## MgGeO3 in P21/m, at 3 GPa
rev-vdW-DF2 results
V/N: 11.6 Å3/atom
expt.: MgGeO3 (C2/c) at ambient pressure: volume 10.88 Å³/atom (293 K, diffraction)

## ordered CuIn0.5Ga0.5O2 in #166
vdW-DF3-opt2 results
remark: doubtful
directional harmonic mean hole mass ⟨1/mh*⟩⁻¹: 2.720 m_e

## 1T-SnS2
DFT-LDA results
electron effective mass m*: 0.42 m_e

## ordered In0.5Al1.5AsBi in #156, on the lattice of InAl3As2Sb2
revTPSS results
N(E) within ~0.2 eV of EF: 0.137 states/eV per atom

## Cs2NaScCl6 double perovskite, +2% biaxial strain in the (001) plane
HSE06 hybrid DFT results
theoretical minimum direct energy gap: 5.545 eV
energy difference ΔE with respect to the unstrained lattice: 2.782 meV per atom
mean biaxial stress (tension positive): 0.703 GPa

## Nb2MnFeIr2Al2 in #115
r2SCAN meta-GGA results
remark: without LO-TO splitting
highest Γ-point phonon frequency: 358 cm-1

## FeMn2S4 in #12
r2SCAN meta-GGA results
remark: doubtful: the cell isn't fully relaxed
N(E) within ~0.2 eV of EF: 0.585 states/eV per atom
spin polarisation of the electronic states near the Fermi level: 33.82 %
maximum site-projected spin moment: 3.897 μB

## Tl2SnCl6 in #225
DFT (PBEsol) results
cell parameter a: 9.865 Å
calculated density: 5.120 g/cm3
mean NN distance: 2.672 Å
shortest center-to-vertex distance in the Cl coordination polyhedron: 2.439 Å
d_max from Cl to its first coordination shell: 2.439 Å
expt.: a = 9.99 Å (K2PtCl6 type (J1_1))

## perovskite-type CdGeO3
r2SCAN meta-GGA results
formation energy from the elements: -1.59 eV atom⁻¹

## VRu7 in #187
r2SCAN meta-GGA results
second-order elastic constant C33: 621.0 GPa
second-order elastic constant C44: 178.7 GPa
Poisson's ratio νH in the Hill approximation: 0.259
longitudinal wave velocity of the polycrystalline aggregate: 6.950 km/s
transverse sound velocity vt of the polycrystalline aggregate: 3.963 km/s
elastic-constant Debye temperature TD: 551.5 K

## C6H4N2O in #14, at 0.5 GPa
rVV10 results
remark: doubtful
directional harmonic mean hole mass ⟨1/mh*⟩⁻¹: 4.583 m_e

## Fe3Rh2PtNi2 in #8
PET-OMat-S (machine-learned potential) results
formation energy from the elements: -0.03 eV atom⁻¹

## Bi2Se3 in #159
GFN1-xTB (tight binding) results
V/N: 25.1 Å3/atom
expt.: Bi2Se3 (R-3m): volume 28.38 Å³/atom (diffraction)

## Pt2NiSi3 in #160
revTPSS results
N(E) within ~0.2 eV of EF: 0.387 states/eV per atom

## Nb2Ga3 in #63, on the lattice of Hf2Ga3
DFT (PBEsol) results
mean NN distance: 2.608 Å
mean first-shell distance at the Nb site: 2.950 Å

## Sc2Pt6B in #225
SevenNet-0 (machine-learned potential) results
lowest Γ-point phonon frequency excluding acoustic modes (imaginary reported as negative): 47.22 cm-1

## Sr4Ni3As in #25
r²SCAN+rVV10 results
formation energy from the elements: -0.30 eV atom⁻¹

## HfRuRhIn in #215
r2SCAN meta-GGA results
cell parameter a: 6.416 Å
calculated density: 12.51 g/cm3
mean NN distance: 2.764 Å
shortest center-to-vertex distance in the Ru coordination polyhedron: 2.744 Å
d_max from Ru to its first coordination shell: 2.776 Å

## tetragonal CsAuBr3 perovskite
r2SCAN meta-GGA results
cell parameter a: 7.796 Å
c-axis lattice parameter: 11.48 Å
calculated density: 5.424 g/cm3
mean NN distance: 2.763 Å
shortest center-to-vertex distance in the Au coordination polyhedron: 2.442 Å
d_max from Au to its first coordination shell: 2.492 Å
expt.: a = 7.759, c = 11.308 Å (tetragonal distorted perovskite, powder X-ray diffraction)

## stannite Cu2CdGeSe4
DFT (PBEsol) results
V/N: 22.7 Å3/atom

## FeGa2Al6 in #189
WC results
N(E) within ~0.2 eV of EF: 0.295 states/eV per atom
spin polarisation of the electronic states near the Fermi level: 7.62 %
maximum site-projected spin moment: 0.460 μB

## CoNi7 in #225, -0.5% biaxial strain in the (001) plane
MEAM (force field) results
energy difference ΔE with respect to the unstrained lattice: 0.435 meV per atom
mean biaxial stress (tension positive): -1.283 GPa

## ordered HfS1.2Te0.8 in #156, +1.5% biaxial strain in the (0001) plane
r²SCAN+D3(BJ) results
strain component in the direction normal to (0001): -0.830 %

## Ba3Be3As2PH3 in #146, +0.8% biaxial strain in the (10-10) plane
PET-OMAD-S (machine-learned potential) results
V/N: 17.7 Å3/atom

## Mn4VPtC2 in #71
HSE06 hybrid DFT results
V/N: 9.9 Å3/atom

## ordered Cd0.6Zn0.4S0.2Te0.8 in #8, at 1 GPa
DFT (PBEsol) results
directional harmonic mean hole mass ⟨1/mh*⟩⁻¹: 0.175 m_e

## MnCoGe in #189
r2SCAN meta-GGA results
remark: doubtful: it relaxed to a cell whose proportions differ from the given one's by over 8%
formation energy from the elements: -0.26 eV atom⁻¹

## LaLuCu2O4 in #164
HSE06 hybrid DFT results
calculated density: 6.361 g/cm3
mean NN distance: 1.952 Å
cell parameter a: 3.649 Å
c-axis lattice parameter: 11.43 Å
average distance from the Lu site to its 6 nearest neighbors: 2.310 Å

## Cu5Co7 in #156
DFT-LDA results
total magnetic moment per atom: 0.87 μB/atom

## Ba3MoO6 in #12, +6.75% shear strain between [100] and [010]
r2SCAN meta-GGA results
theoretical band-gap energy: 2.38 eV

## Cu3Au-type PtCu3, -1% biaxial strain in the (110) plane
PET-MAD-S 1.6 (machine-learned potential) results
V/N: 12.4 Å3/atom

## LiLa2OsO6 in #14
HSE06 hybrid DFT results
maximum site-projected spin moment: 2.140 μB
expt.: ordered moment 1.81 μB (powder, for Os, 3.5 K, neutron diffraction)